Experiment gives Y2OS2 (P21/c) a volume of 19.20 Å³/atom (293 K, diffraction). HSE06+D3(BJ) gives Y2OS2 (space group P4/nmm) a cell volume per atom of 19.8 Å^3/atom.
GGA-PBEsol gives NiCu (space group P3m1) a cell volume per atom of 10.8 Å^3/atom.
GGA-PBEsol gives ordered FeTe0.5Se0.5S (space group Pm) (under biaxial strain of +1% in the (100) plane) a cell volume per atom of 16.1 Å^3/atom.
r²SCAN gives ordered In0.375Ga0.625As (space group R3m) (under 1 GPa pressure) a cell volume per atom of 24.5 Å^3/atom.
r²SCAN predicts that Zr3Au2In (space group P4/mmm) has a cell volume per atom of 20.4 Å^3/atom.
Experiment gives unstrained AlAs (F-43m) a volume of 22.67 Å³/atom (diffraction). GGA-PBEsol predicts that NiAs-type AlAs (space group P63/mmc) (+2% uniaxial strain along [0001]) has a cell volume per atom of 18.2 Å^3/atom.
GGA-PBEsol gives In2Cu3SnSb3 (space group Cm) (uniaxial [010] strain of +1.5%) a cell volume per atom of 21.8 Å^3/atom.
GGA-PBEsol gives Co3NiAl4 (space group Im-3m) a cell volume per atom of 11.4 Å^3/atom.
HSE03 gives Pd8InSn2 (space group C2/m) a cell volume per atom of 16.4 Å^3/atom.
r²SCAN predicts that In3PAs2 (space group Imm2) (under biaxial strain of +1.6% in the (001) plane) has a cell volume per atom of 27.9 Å^3/atom.
MACE-MPA-0+D3(BJ) (machine-learned potential) gives Ca2LaRuO6 (space group P-1) (remark: doubtful) a cell volume per atom of 13.9 Å^3/atom.
r²SCAN gives PbSnZnSe3 (space group I4mm) a cell volume per atom of 26.3 Å^3/atom.
GGA-PBEsol predicts that Sr2PdAg (space group P21/m) has a cell volume per atom of 28.1 Å^3/atom.
When unstrained PtSe2 (P-3m1) is measured, the volume is 20.18 Å³/atom (diffraction). r²SCAN+D3(BJ) gives 1T-platinum diselenide (uniaxial [11-20] strain of -1%) a cell volume per atom of 21.0 Å^3/atom.
GGA-PBEsol gives ytterbium(II) iodide (space group Pnnm) a cell volume per atom of 38.7 Å^3/atom.
SevenNet-0 (machine-learned potential) gives CaIn (space group Pm-3m) a cell volume per atom of 28.9 Å^3/atom.